orthorhombic SiGeO<sub>4</sub> in Cmmm, no. 65, (100) slab, 9.2 Å film by optB88-vdW (remark: doubtful: it includes the strain energy of another functional's geometry) -> surface formation energy 1.58 J/m^2
B1 strontium monoxide, (001) slab, 15.4 Å film by r2SCAN (remark: doubtful: it includes the strain energy of another functional's geometry) -> surface formation energy 0.61 J/m^2
monoclinic HfTiGeSi<sub>3</sub> in C2, no. 5 by RPBE (remark: doubtful: it includes the strain energy of another functional's geometry) -> formation energy -0.41 eV/atom
rhombohedral manganese monoselenide (MnSe) in R-3m, no. 166, I<sub>Se</sub>, 1 in 14 by r2SCAN (remark: doubtful) -> cell spin magnetic moment 0.010 μB, largest local spin magnetic moment μ<sub>spin</sub> 4.346 μB
monoclinic GeSi<sub>3</sub>O<sub>8</sub> in C2, no. 5, neutral Ge<sub>Si</sub> (site 1 of 2), 24-atom cell, from the pure elements by PBEsol (remark: doubtful: it includes the strain energy of another functional's geometry) -> formation enthalpy 3.72 eV
InGaAlN3 in P3m1, neutral Ga vacancy (site 1 of 2), 36-atom cell by HSE06 -> calculated largest gap near E<sub>F</sub> 0.718 eV, calculated HOMO-LUMO energy gap ΔE<sub>HL</sub> 0.000 eV, cell spin magnetic moment 3 μB, largest local spin magnetic moment μ<sub>spin</sub> 0.481 μB
rhombohedral lithium hexafluoroarsenate(V) (LiAsF<sub>6</sub>) in R-3, no. 148, Si<sub>As</sub>, 1 in 4 by SCAN -> cell spin magnetic moment 1 μB, largest local spin magnetic moment μ<sub>spin</sub> 0.154 μB
monoclinic Hf<sub>2</sub>Zr<sub>3</sub>S<sub>10</sub> in C2/m, no. 12 by PET-OMAD-S+D3(BJ) (machine-learned potential) -> formation energy -1.71 eV/atom
orthorhombic HfZr<sub>4</sub>N<sub>5</sub> in Immm, no. 71 by WC -> mean density of states in a window of roughly ±0.4 eV centred on E<sub>F</sub> 0.311 states/eV per atom
Ga2AlAs3 in Imm2 by SevenNet-0 (machine-learned potential) -> formation energy -0.40 eV/atom
PbMgSSe in R3m, (11-20) surface, 6.0 Å film by PBEsol -> surface formation energy 0.62 J/m^2
InGaS2 in P63mc by HSE06@PBE -> calculated energy band gap 1.78 eV
trigonal K<sub>3</sub>AgSe<sub>2</sub>O<sub>8</sub> in P-3m1, no. 164 by PBE (remark: doubtful) -> directionally averaged hole effective mass (harmonic mean) 2.277 m_0
orthorhombic Nb<sub>2</sub>WMoS<sub>8</sub> in Pmm2, no. 25, P<sub>S</sub> (next to 1 Nb and 2 W), 1 in 16 by r2SCAN (remark: doubtful: it includes the strain energy of another functional's geometry) -> substitution energy E<sub>sub</sub> 1.97 eV
hexagonal tungsten(IV) sulfide (WS<sub>2</sub>) in P6<sub>3</sub>/mmc, no. 194 by PBE+D3(BJ) -> calculated lowest direct band-gap energy E<sub>dir</sub> 1.833 eV [lab value: smallest direct gap = 1.97 eV (spectroscopic ellipsometry)]
monoclinic YInAl<sub>4</sub>N<sub>6</sub> in Cm, no. 8 by PET-OMat-S (machine-learned potential) -> mean atomic volume 12.4 Å3/atom